Crystal	Symmetry	System	Functional	Remark	Result	lab value
Cu₃HfS₄	P-43m	-	hybrid DFT (HSE06)	doubtful: the average over energy may be far from the value at the Fermi level itself, and can even change the other way	DOS within ~0.2 eV of EF 0.899 states/eV per atom	-
NiIn2	Fm-3m	-1% biaxial strain in the (001) plane	WC	-	DOS within ~0.2 eV of EF 0.447 states/eV per atom; average vF 9.540 10⁵ m/s; energy relative to the unstrained structure 1.859 meV per atom; mean in-plane stress (negative in compression) -1.644 GPa	-
ScAlO3	P21/m	+3% biaxial strain in the (100) plane	DFT (r2SCAN)	-	static relative permittivity 11	-
AgHgO₄P	Pc	-	DFT (r2SCAN)	doubtful: two programs disagree under PBEsol	lattice constant a 5.514 Å	-
RhSn₂	Fm-3m	-	hybrid DFT (HSE06)	-	DOS within ~0.2 eV of EF 0.316 states/eV per atom; average vF 9.899 10⁵ m/s	-
B8 AlP	-	under an applied pressure of 4 GPa	DFT (LDA)	without LO-TO splitting	ω_max(Γ) 460 cm⁻¹	-
In₂La₅N₂Sc	I4/mmm	-	DFT (PBEsol)	without LO-TO splitting	ω_max(Γ) 412 cm⁻¹	-
Ge₂V	I4/mmm	-	DFT (LDA)	-	lowest zone-center optical phonon frequency (negative if imaginary) 174.9 cm⁻¹	-
ScAuS2	R3m	-	MACE-MPA-0 (machine-learned potential)	-	compression modulus 85 GPa	-
MoTa₄Ti	C2/m	under uniaxial strain of +0.75% in the [100] direction	PET-OMat-S (machine-learned potential)	-	mean atomic volume 18 A^3/atom	-
NaAgTe	Cmme	-	DFT (PBEsol)	-	hole eff. mass (directional harmonic avg.) 0.798 m_e; arithmetic mean of the Voigt and Reuss shear moduli 6.46 GPa; isotropic Young's modulus in the Voigt–Reuss–Hill (VRH) scheme 17.29 GPa; νH 0.339; speed of sound (longitudinal, polycrystalline) 2.379 km/s	-
CHf₃N₃Zr	Pmm2	-	HISS	doubtful: the k-mesh, or the interpolation on it, may be too coarse	DOS within ~0.2 eV of EF 0.228 states/eV per atom	-
Sb₂Se₅Sn	P1	-	HSE06+D3(BJ)	-	computed E_gap 1.7 eV	-
AuCCrSc₂	P4/mmm	under an applied pressure of 4 GPa	r²SCAN+rVV10	-	total magnetic moment per atom 0.5 μB/atom	-
MoSi₈TaW₂	Cmmm	-	MS0	-	DOS within ~0.4 eV of EF 0.198 states/eV per atom	-
Ba4P2O	Cmce	-1% biaxial strain in the (001) plane	r²SCAN+SOC	-	energy relative to the unstrained structure 1.211 meV per atom; mean in-plane stress (negative in compression) -0.614 GPa	-
Cu₃Ga₄Ti	P4/mmm	-	DFT (r2SCAN)	-	ρ 7.735 g/cm3; avg. NN distance rNN 2.657 Å; lattice constant a 3.890 Å; unit-cell edge length c 7.340 Å; average distance from the Ga site to its 12 nearest neighbors 2.700 Å	-
BeHgS₂	Cm	+1.5% (001) biaxial strain	PET-OMat-S (machine-learned potential)	-	mean atomic volume 20 A^3/atom	-
Au₃InSc₄	R-3m	+2% (10-10) biaxial strain	DFT (r2SCAN)	-	lattice constant a 4.798 Å; unit-cell edge length c 24.23 Å; ρ 8.964 g/cm3; avg. NN distance rNN 2.881 Å; shortest Sc nearest-neighbour distance 2.842 Å; longest Sc bond length in the first coordination shell 3.685 Å	-
AlGa₃P₂Sb₂	R3m	under uniaxial strain of +1.2% in the [11-20] direction	r²SCAN+rVV10	-	energy relative to the unstrained structure 0.875 meV per atom; applied uniaxial stress (σ > 0 for tension) 1.053 GPa	-
ordered In₀.₅Al₀.₅Zn	P4/mmm	-	PET-OMAD-S (machine-learned potential)	-	stiffness matrix element C11 79.57 GPa; stiffness matrix element C12 60.16 GPa; stiffness matrix element C13 51.72 GPa; stiffness matrix element C33 92.16 GPa; stiffness matrix element C44 -7.10 GPa	-
TiNiPd2	P4/mmm	at 9 GPa	PET-OMat-S (machine-learned potential)	without LO-TO splitting	ω_max(Γ) 247 cm⁻¹	-
AuMgPtSc	F-43m	-	PET-OMAD-S (machine-learned potential)	-	mean atomic volume 17 A^3/atom	-
ClLaSe	Pnma	same cell size and shape as LaTeCl	SCAN	-	computed E_gap 2.1 eV	-
ScPdCdZn	F-43m	-	MACE-MPA-0 (machine-learned potential)	-	arithmetic mean of the Voigt and Reuss shear moduli 13.39 GPa; isotropic Young's modulus in the Voigt–Reuss–Hill (VRH) scheme 38.13 GPa; stiffness matrix element C11 86.00 GPa; stiffness matrix element C12 81.52 GPa; stiffness matrix element C44 34.65 GPa; νH 0.423	-
Ga₃NSb₂	I-4m2	-	DFT (PBEsol)	-	lowest zone-center optical phonon frequency (negative if imaginary) 38.56 cm⁻¹	-
LiO₄PZn	I-4	-	DFT (r2SCAN)	-	mean atomic volume 12 A^3/atom	LiO4PZn (Cc): volume 12.02 Å³/atom (diffraction)
MoAl	P63/mmc	-	DFT (r2SCAN)	-	DOS within ~0.2 eV of EF 0.608 states/eV per atom; average vF 6.211 10⁵ m/s	-
Mg4SeTe3	I-42m	-	DFT (r2SCAN)	-	lattice constant a 6.338 Å; unit-cell edge length c 12.64 Å; ρ 3.655 g/cm3; avg. NN distance rNN 2.674 Å; shortest Mg nearest-neighbour distance 2.603 Å; longest Mg bond length in the first coordination shell 2.805 Å	-
AlNb₂V₃	R-3m	-1.2% (11-20) biaxial strain	HSE12s	-	computed E_gap 0.0 eV	-
Ga₂MnNi₃	P-3m1	-	WC	-	DOS within ~0.2 eV of EF 0.591 states/eV per atom; spin polarization near the Fermi level -24.18 %; largest on-site spin moment 3.321 Bohr magnetons	-
F₃I	Cmc2₁	under an applied pressure of 4 GPa	rVV10	without LO-TO splitting	ω_max(Γ) 548 cm⁻¹	-